Computed values

In4SSe3 (No. 160) | PET-MAD-S 1.6+D3(BJ) (machine-learned potential) | average volume per atom: 28.4 Å³/atom
Nb2Mn (I4/mmm) | mBEEF | average volume per atom: 15.3 Å³/atom
chalcopyrite cadmium tin diarsenide, +2% uniaxial strain along [110] | HSE06 | average volume per atom: 28.5 Å³/atom
beryllium telluride (No. 136), at 1 GPa | PBEsol | average volume per atom: 22.8 Å³/atom
ZrAgCu4 (F-43m) | PET-OMat-S (machine-learned potential) | average volume per atom: 14.2 Å³/atom
BiRuTa (No. 216) | LDA | average volume per atom: 19.8 Å³/atom
GaIr3 (No. 123) | PBEsol | average volume per atom: 14.0 Å³/atom
HfMo2Ti (No. 123) | r2SCAN | average volume per atom: 17.0 Å³/atom
VPdNi2Ge2 (P4mm), at 10 GPa | MS-PBEl | average volume per atom: 12.6 Å³/atom
YAlO3 (R-3c) | PBEsol | average volume per atom: 10.0 Å³/atom [experiment: YAlO3 (P63/mmc): volume = 12.34 Å³/atom (diffraction)]
N4TiW2Zr (No. 38) | AM05 | average volume per atom: 10.3 Å³/atom
Ir2VW (No. 65) | PBEsol | average volume per atom: 14.1 Å³/atom